DFT results

[DFT-r2SCAN] Ga3Al2N4P (R3m), uniaxial strain ε = -1.2% along [0001]: average volume per atom = 12.4 Å³/atom
[SCAN0] Mg2Pb2P3As (C2): average volume per atom = 26.3 Å³/atom
[DFT-r2SCAN] MgAlInHfO6 (R3): average volume per atom = 11.0 Å³/atom
[DFT (LDA)] beta-oxygen (O): average volume per atom = 15.5 Å³/atom
[DFT (LDA)] BaSrCaRuO6 (F-43m) (remark: not the ground state; doubtful): average volume per atom = 13.5 Å³/atom
[HSE06+D3(BJ)] C3H3IN2O3 (P21/m): average volume per atom = 13.2 Å³/atom
[DFT (LDA)] AlNb2Mo (Fm-3m): average volume per atom = 16.1 Å³/atom
[rev-vdW-DF2] ordered Hf0.25Zr0.75S2 (C2/m): average volume per atom = 22.4 Å³/atom
[DFT-r2SCAN] Ni3Ag2PtCu9 (Cm) (remark: doubtful): average volume per atom = 12.5 Å³/atom
[r²SCAN+D3(BJ)] C4H6O2 (Fdd2): average volume per atom = 9.0 Å³/atom
[DFT (LDA)] calcium dioxide (I4/mmm), pressure: 4 GPa: average volume per atom = 10.8 Å³/atom
[DFT-HSE06] Nb16CuPt (Cmmm), biaxially strained by +2.4% in the (010) plane: average volume per atom = 17.6 Å³/atom
[DFT-PBEsol] RbFeCl3 (Pm-3m): average volume per atom = 22.9 Å³/atom
[DFT-r2SCAN] RuPt2NiAl4 (Cmmm): average volume per atom = 13.4 Å³/atom
[DFT-r2SCAN] moissanite-6H (carborundum), relaxed from P63mc: average volume per atom = 10.3 Å³/atom [measured: volume = 10.36 Å³/atom (6-layer polytype, diffraction)]
[DFT-HSE06] ordered PbZnSe0.5Te1.5 (P-4m2): average volume per atom = 35.0 Å³/atom
[DFT-r2SCAN] Y2Ni3ZnGe4 (P-4m2), pressure: 16 GPa: average volume per atom = 14.6 Å³/atom
[DFT-r2SCAN] GaAl3P2As2 (Amm2), -1.6% biaxial strain in the (010) plane: average volume per atom = 21.2 Å³/atom
[PET-OMAD-S+D3(BJ) (machine-learned potential)] ordered HfSe1.25S0.75 (Pm), Pm-type order, 46% pairs of dissimilar atoms: average volume per atom = 22.0 Å³/atom
[DFT-PBEsol] ordered W0.5Mo0.5O3 (R3m): average volume per atom = 14.0 Å³/atom
[DFT-r2SCAN] Rh2Pt4In7Sn (Pm), uniaxial strain ε = -1.6% along [100]: average volume per atom = 20.8 Å³/atom
[PET-OMat-S (machine-learned potential)] VMnFeMg (F-43m): average volume per atom = 13.2 Å³/atom
[PET-OMat-S (machine-learned potential)] Hf2FeAl (P4/mmm): average volume per atom = 17.3 Å³/atom
[SevenNet-l3i5 (machine-learned potential)] Rb2KCrI6 (P-3m1): average volume per atom = 50.9 Å³/atom
[DFT-HSE06] AuTaBr6 (R-3), pressure: 8 GPa: average volume per atom = 24.1 Å³/atom
[DFT-r2SCAN] ordered Hf0.5Ti0.5Nb0.5Ta0.5C2 (P-1), biaxially strained by -0.8% in the (100) plane: average volume per atom = 11.1 Å³/atom
[DFT-PBEsol] ScGaAl2O6 (P-3m1), -3% uniaxial strain along [0001]: average volume per atom = 9.8 Å³/atom
[SOGGA11] Hg5Se4Te (R3m), -3% biaxial strain in the (0001) plane: average volume per atom = 32.4 Å³/atom
[MACE-MPA-0 (machine-learned potential)] RbIn2TiCl6 (R3), biaxially strained by -0.75% in the (0001) plane: average volume per atom = 33.1 Å³/atom
[DFT-r2SCAN] Ba3Sb2P4 (C2/c): average volume per atom = 32.3 Å³/atom
[PET-OMat-S (machine-learned potential)] IrRh5Al8 (P2/m), biaxially strained by -1.5% in the (001) plane: average volume per atom = 14.7 Å³/atom
[r²SCAN+rVV10] Ni5GaP (P4/mmm), biaxially strained by +0.8% in the (100) plane: average volume per atom = 11.2 Å³/atom